Simulation summary

Ba5 I2 Tl2 (#64)
functional: r²SCAN+rVV10
magnetization M: 0.00 μB/atom

BiGaO3 (Pcca), (010) surface
functional: band alignment in G0W0 (on r²SCAN's bands)
remark: about 1.7 eV less on a face of like energy
G₀W₀ CBO vs. InP at the lowest-energy facet: 2.14 eV

Li1 O3 Sc2 (#71)
functional: DFT (r2SCAN)
remark: 54% if the elements aren't told apart
Wulff area fraction of the main facet family: 47 %

Au1 Bi1 O2 (#11)
functional: DFT (r2SCAN)
E_form: -0.82 eV atom⁻¹

Au2 Ho2 In1(100) slab (#127)
functional: DFT (r2SCAN)
surface formation energy: 1.23 J m⁻²

HgGa4Sb4Te (R3m), (11-20) surface
functional: DD-RSH-CAM, as a correction to r²SCAN+rVV10
E_vac − E_CBM (DD-RSH-CAM): 4.10 eV
ionisation energy of the most stable surface (DD-RSH-CAM): 4.78 eV

Co2 N1 Zr4 (#227)
functional: DFT (r2SCAN)
maximum on-site magnetic moment: 1.32 μB
spontaneous magnetization: 0.00 T
spin polarization ratio at the Fermi energy (absolute value): 0.00 %
energetic preference for ferromagnetism over the lowest-lying alternative ordering: -48 meV per magnetic atom

Ga1 Mg7 (#187)
functional: DFT (r2SCAN)
crystallographic density D_x: 2.33 g cm⁻³
E_compound − E_competing phases: 37 meV per atom
atomization energy per atom: 1.88 eV atom⁻¹
D(E_F): 0.35 per eV per atom

melilite-type Ba2CdGe2O7
functional: r²SCAN+rVV10, averaged at 300 K
average effective mass of holes: 4.32 m0

B16 Co1 W15 (#5)
functional: DFT (r2SCAN)
volume: 10.2 Å^3/atom

Al2 Hg1 Te4 (#82)
functional: a search for surface states (r²SCAN+rVV10)
remark: may differ on a face or cut of like energy
calculated extent of unoccupied surface states into the band gap: 0.00 eV
calculated energy by which filled surface states extend into the bandgap: 0.38 eV
calculated energy range of the band gap covered by surface states: 0.38 eV

Bi2 Se2 Te1 (#160)
functional: r²SCAN+rVV10
volume: 31.0 Å^3/atom
lab value: Bi2 Se2 Te1 (R-3m): volume = 29.43 Å³/atom (diffraction)